Calculated properties

Q: What does PBEsol give for CaPdS₂O in #63?
A: The volume is 16.9 Å³/atom.

Q: What does PBEsol give for Ta4TiNbFe2 in P4/mmm?
A: The calculated band gap is 0.00 eV.

Q: What does HSE06 give for monoclinic CaGe₂O₅ (biaxially strained by +1.2% in the (100) plane)?
A: The calculated smallest direct gap is 4.346 eV.

Task: estimate the r2SCAN result for AgS in #15.
Answer: density 5.834 g/cm³, lattice constant a 6.080 Å, lattice constant b 4.296 Å, lattice constant c 6.331 Å and β of the conventional cell 105.6 °

Q: What does PBEsol+U give for EuHCl in P4/nmm (+1% uniaxial strain along [110])?
A: The magnetic moment is 2.33 μB/atom.

Q: What does r²SCAN+D3(BJ) give for HfSn₄Se₁₀ in #164 (biaxially strained by +0.5% in the (0001) plane)?
A: The volume is 26.2 Å³/atom.

Task: estimate the LAK result for orthorhombic lanthanum chromite (remark: not the ground state).
Answer: largest spin moment on one atom 2.800 μB
In the lab, it shows an ordered moment of 2.49 μB (powder, for Cr, neutron diffraction).

Task: estimate the optB88-vdW result for MgLa₂Co₂ in #65 (magnetic ordering: ferromagnetic).
Answer: calculated band gap 0.00 eV

Task: estimate the r2SCAN result for RuNi₄Al₅ in #123 (uniaxial strain ε = -0.75% along [001]).
Answer: mean transverse strain 0.287 %

Q: What does HSE06+D3(BJ) give for ZnTe in Pnma?
A: The calculated smallest direct gap is 2.332 eV.
As measured, ZnTe (F-43m) has a band gap of 2.26 eV.

Task: estimate the PET-MAD-S 1.6 (machine-learned potential) result for Ni4V2Ge5 in Ibam.
Answer: volume 13.8 Å³/atom

Task: estimate the HSE06 result for HfNbSi₄C₆ in #8.
Answer: density of states within about 0.4 eV of the Fermi level 0.248 states/eV per atom